LDA gives a neutral O vacancy (next to 1 Si) in Zr2SiGeO8 (I-4) (24-atom cell, from the pure elements) (remark: doubtful: it includes the strain energy of another functional's geometry) a defect formation energy of 6.5 eV.
PBEsol predicts that As at the S position (AsS) (site 1 of 4) in Cd<sub>2</sub>Zn<sub>3</sub>S<sub>4</sub>Se (R3m, rhombohedral) (6.25% As-doped) (remark: doubtful: the moment doesn't fit the electron count, so bands are partly filled on this k-mesh) has a theoretical widest gap near the Fermi level of 0.646 eV and a theoretical gap between filled and empty levels of 0.000 eV.
LDA gives In<sub>2</sub>GaB<sub>3</sub>N<sub>6</sub> (P-6, hexagonal) (remark: doubtful: it includes the strain energy of another functional's geometry) an energy of mixing from InB2N3 and InGa2N3 in the P63/mcm structure of 119.5 meV/atom.
PET-OMat-S+D3(BJ) (machine-learned potential) gives a nanosheet of Ga<sub>4</sub>TeSe<sub>2</sub>S (P2/m, monoclinic) (1-layer-thick film) an energy of formation of -0.5 eV per atom.
HSE06 gives Cd2Zn2PbGeO8 (Pmm2) (remark: doubtful: it includes the strain energy of another functional's geometry) an energy of mixing from CdZnPbO4 and CdZnGeO4 in the Pmma structure of 19.24 meV/atom.
PBEsol gives the neutral S vacancy (VS) (site 2 of 5) in Mg<sub>6</sub>S<sub>5</sub>Se (P3m1, trigonal) (cell size N<sub>atoms</sub> = 36) a mean outward shift of the defect site's first shell of neighbours of -0.209 Å and a largest shift of a host atom of 0.265 Å.
r2SCAN gives the Mg<sub>4</sub>ZnS<sub>5</sub> (100) surface (C2/m, monoclinic) (film thickness 15.9 Å) (remark: doubtful: it includes the strain energy of another functional's geometry) a surface energy of 1.2 J/m².
SevenNet-0 (machine-learned potential) predicts that W at the Ti position (WTi) in Zr<sub>3</sub>Ti<sub>2</sub>Si<sub>3</sub> (P6<sub>3</sub>/mcm, hexagonal) (substituted fraction x = 1/8) has a substitution energy of 0.6 eV.
PET-OMAD-S (machine-learned potential) gives Se (Pm-3m) a volume of 22 Å³ per atom. In the lab, Se (P21/c) shows a volume of 29.81 Å³/atom (299 K, diffraction).
PBE predicts that SiGeO<sub>4</sub> (C222<sub>1</sub>, orthorhombic) has a mean distance from Ge to its 4 nearest neighbours of 1.756 Å.
LDA predicts that Si<sub>3</sub>SnC<sub>2</sub> (P321, trigonal) has a bulk modulus of 144 GPa.
PBE+D3(BJ) predicts that W2Mo2S7Se (P3m1) has a lattice constant a of 3.166 Å and a lattice constant c of 24.37 Å.
r2SCAN+rVV10 gives La2ScFeO6 (P-6m2) (remark: not the ground state; doubtful: it includes the strain energy of another functional's geometry) an energy of formation of -3.2 eV per atom.
PBEsol gives BaPbHf<sub>2</sub>O<sub>6</sub> (I4mm, tetragonal) (remark: doubtful) a hole mass (harmonic mean over directions) of 1.101 m_e.
PET-OMAD-S (machine-learned potential) gives NaLi3H4 (Pm-3m) a bulk modulus of 39 GPa.
r2SCAN predicts that neutral Au on the Pt site (AuPt) (next to 12 Pt) in Pt<sub>7</sub>Au (Fm-3m, cubic) (cell size N<sub>atoms</sub> = 32) has a density of states within about 0.4 eV of the Fermi level of 1.171 states/eV per atom.
r2SCAN+D3(BJ) predicts that ScAsSe2Te (R3m) has a hole mass (harmonic mean over directions) of 0.173 m_e.
optB88-vdW gives a nanosheet of Zr<sub>3</sub>TaSe<sub>8</sub> (P2/m, monoclinic) (1-layer-thick film) (remark: doubtful: it includes the strain energy of another functional's geometry) an energy of formation of -1.2 eV per atom.
LDA gives the BaSrF<sub>4</sub> (11-20) surface (R-3m, rhombohedral) (film thickness 8.6 Å) an electron affinity of 1.2 eV.
LDA predicts that MgAl<sub>3</sub>B<sub>8</sub> (Pmmm, orthorhombic) has a density of states within about 0.4 eV of the Fermi level of 0.100 states/eV per atom.
PBE predicts that NbCo<sub>2</sub>Al (P4/mmm, tetragonal) has a lattice constant a of 2.797 Å and a lattice constant c of 6.569 Å.
PBE+D3(BJ) gives vanadium at the Mo position (next to 3 S and 3 Se) in Mo<sub>2</sub>SSe<sub>2</sub>Te (P3m1, trigonal) (25% V-doped) (remark: doubtful: the moment doesn't fit the electron count, so bands are partly filled on this k-mesh) a net spin moment of the cell of 0.752 μB and a largest spin moment on one atom of 0.724 μB.
MACE-MPA-0 (machine-learned potential) predicts that Zn at the Co position (ZnCo) in orthorhombic CoTe<sub>2</sub> (substituted fraction x = 1/8) has a substitution energy of 0.8 eV.
PBEsol predicts that Ge<sub>2</sub>SeS<sub>3</sub> (P1, triclinic) has a mean distance from S to its 2 nearest neighbours of 2.235 Å.
PBEsol gives a nanosheet of SnPbSSe an electron affinity of 3.2 eV.
r2SCAN predicts that Cd at the In position (CdIn) in InAs (I-4m2, tetragonal) (-1.5% equibiaxial strain parallel to (001), Cd doping level 25%) has a theoretical widest gap near the Fermi level of 0.236 eV and a theoretical gap between filled and empty levels of 0.000 eV. In the lab, undoped InAs (phase not stated) shows a band gap of 0.36 eV (typical value).
LDA predicts that the (11-20) surface of PbSnSeTe (R3m) (8.9 Å film) has an ionization potential of 4.8 eV.
PBE gives LaYAlGaO<sub>6</sub> (R3, rhombohedral) a lattice constant a of 5.457 Å and a lattice constant c of 13.22 Å.
PBEsol predicts that Hf<sub>2</sub>GeSiO<sub>8</sub> (C2/m, monoclinic) has a mean electron mass of 0.39 electron masses.
PBEsol predicts that the WTiC<sub>2</sub> (11-20) surface (R-3m, rhombohedral) (film thickness 6.1 Å) has a work function of 4.3 eV.
HSE06 gives a nanosheet of TaS<sub>2</sub> (with +4% equibiaxial strain applied in the sheet plane) a work function of 6.1 eV.
r2SCAN gives the tetragonal YOF (100) surface (film thickness 7.6 Å) an ionization potential of 5.5 eV.